Calculated properties

Within DFT (PBE), tetragonal FeNiPt2 (P4/mmm) (applied [100]–[001] shear of +2.25%) is found to have a total magnetic moment per atom of 1.19 μ_B/atom.
Experiment gives AgBr (Fm-3m) a static permittivity of 12.1 (long-wave electrical value). Within DFT (PBEsol), wurtzite silver bromide (P63mc) (remark: doubtful) is found to have a total (electronic + ionic) dielectric constant of 7.1.
tetragonal ordered PbS0.5Se0.5 (P4/mmm) (under an applied pressure of 4 GPa) was studied in DFT-LDA, where its mean atomic volume equals 24.4 A^3/atom.
CuPt-ordered In2AsSb (R3m) was studied in DFT (PBE) (remark: without LO-TO splitting), where its ω_max(Γ) equals 195 cm-1.
Within DFT (PBEsol), an isolated sheet of SSe5Sn3 (isotropic in-plane strain of +1%) is found to have a calculated E_g of 0.86 eV.
B2 CaPd was studied in SevenNet-l3i5 (machine-learned potential), where its mean atomic volume equals 22.0 A^3/atom.
hexagonal ReS4W (P-6m2) (fixed TiReS4 cell) was studied in rev-vdW-DF2, where its N(E) within ~0.2 eV of E_F equals 0.501 states/eV per atom.
Measurements on unstrained HfSiO4 (I41/amd) find a volume of 10.73 Å³/atom (diffraction). Within DFT (PBEsol), hexagonal hafnium silicate (HfSiO4) (P-6m2) (biaxially strained by +1% in the (10-10) plane) is found to have a mean atomic volume of 23.1 A^3/atom.
Pb2SiO4 (I4/mmm) was studied in DFT (PBE) (remark: without LO-TO splitting), where its ω_max(Γ) equals 650 cm-1.
Within DFT (PBE), orthorhombic As2GaIn2Sb (Imm2) (biaxially strained by -1.5% in the (001) plane) is found to have a maximum distance from As to its first-shell neighbors of 2.675 angstrom and a strain component in the direction normal to (001) of 1.444 %.
cubic ordered Si0.125Ge0.875 (P-43m) (biaxially strained by -1.6% in the (111) plane) was studied in Tersoff (force field), where its energy relative to the unstrained structure equals 6.911 meV/atom and its half-trace of the in-plane stress tensor (compression negative) equals -3.181 GPa.
Within AM05+U, CdZnSeTe (R3m) (+1.2% biaxial strain in the (10-10) plane) (remark: doubtful: the gap is so narrow that the bands may be crossed or inverted) is found to have a calculated min. direct gap of 0.054 eV.
hexagonal Sb4Sn3 (P63/m) was studied in PET-MAD-S 1.6 (machine-learned potential), where its formation energy equals 0.23 eV per atom.
hexagonal AlBNP (P-6m2) (biaxially strained by -2.4% in the (0001) plane) was studied in PBE+D3(BJ) (remark: without LO-TO splitting), where its ω_max(Γ) equals 1115 cm-1.
Within MACE-MPA-0 (machine-learned potential), FeB-type TiSi (Pnma) (+1.5% uniaxial strain along [010]) (remark: without LO-TO splitting) is found to have an ω_max(Γ) of 392 cm-1.
As measured, unstrained BiAsO4 (I41/a) has a volume of 12.58 Å³/atom (diffraction). BiAsO4 (I41/a) (-2% biaxial strain in the (001) plane) was studied in DFT (PBE), where its mean atomic volume equals 12.9 A^3/atom.
Within PET-OMat-S+D3(BJ) (machine-learned potential), rhombohedral Br3I3Rb2S (R3m) is found to have a mean atomic volume of 35.1 A^3/atom.
Within PW91, trigonal aluminum arsenate (AlAsO4) (P3121) (under uniaxial strain of +1.6% in the [0001] direction) is found to have a calculated min. direct gap of 3.624 eV.
Within MACE-MPA-0 (machine-learned potential), cubic magnesium thioaluminate (MgAl2S4) (Fd-3m) (biaxially strained by -0.5% in the (001) plane) is found to have an energy relative to the unstrained structure of 0.276 meV/atom and a half-trace of the in-plane stress tensor (compression negative) of -0.466 GPa.
Within DFT (PBEsol), orthorhombic MoNbO5 (Amm2) is found to have a total magnetic moment per atom of 0.08 μ_B/atom.
rhombohedral Cu3Mg2O5 (R3m) was studied in DFT (PBE), where its formation energy equals -1.30 eV per atom.
Within PET-OMAD-S (machine-learned potential), trigonal Cd4Hg2SSe5 (P3m1) (biaxially strained by +1.6% in the (11-20) plane) is found to have a mean atomic volume of 28.2 A^3/atom.
orthorhombic antimony sulfobromide (SbSBr) (Pnma) (biaxially strained by +0.75% in the (001) plane) was studied in PBE+D3(BJ), where its energy relative to the unstrained structure equals 0.358 meV/atom and its half-trace of the in-plane stress tensor (compression negative) equals 0.332 GPa.
Within DFT-LDA, an isolated sheet of ordered Hf0.5Zr0.5S2 is found to have a calculated min. direct gap of 1.140 eV.
Within DFT (PBE), orthorhombic Co2NiRu (Cmmm) is found to have a N(E) within ~0.2 eV of E_F of 1.377 states/eV per atom, a mean Fermi velocity ⟨v_F⟩ of 2.933 10⁵ m/s, a spin polarization around the Fermi energy of -17.81 % and a largest local spin magnetic moment μ_spin of 1.325 Bohr magnetons.
Experiment gives FeV (Pm-3m) a = 2.91 Å (diffraction). B2 FeV was studied in DFT-LDA, where its density equals 7.990 g/cm^3, its average nearest-neighbor distance equals 2.434 angstrom, its a-axis length equals 2.810 angstrom and its average distance from the Fe site to its 8 nearest neighbors equals 2.434 angstrom.
Within SCAN, L12 ZrAl3 (Pm-3m) is found to have a N(E) within ~0.2 eV of E_F of 0.427 states/eV per atom.
hexagonal MgTe3Zn2 (P63mc) (fixed CdZn2Te3 cell) was studied in MACE-MPA-0 (machine-learned potential), where its lowest optical phonon frequency at Γ (imaginary shown as negative) equals 22.65 cm-1.
Within DFT (PBEsol), tetragonal C2TaW (P4/mmm) (biaxially strained by -0.75% in the (001) plane) is found to have a lowest optical phonon frequency at Γ (imaginary shown as negative) of 118.5 cm-1.
Within DFT (PBEsol), trigonal Cr5FeSe3Te3 (P3m1) is found to have a N(E) within ~0.4 eV of E_F of 0.742 states/eV per atom, a spin polarization around the Fermi energy of 21.72 % and a largest local spin magnetic moment μ_spin of 3.214 Bohr magnetons.
Within r2SCAN meta-GGA, RuCr2O6 (P42/mnm) is found to have a total magnetic moment per atom of 0.00 μ_B/atom.
Within GW (G0W0@PBE), CuPt-ordered Ga0.5Al0.5As (under uniaxial strain of -4.5% in the [0001] direction) is found to have a calculated E_g of 1.15 eV.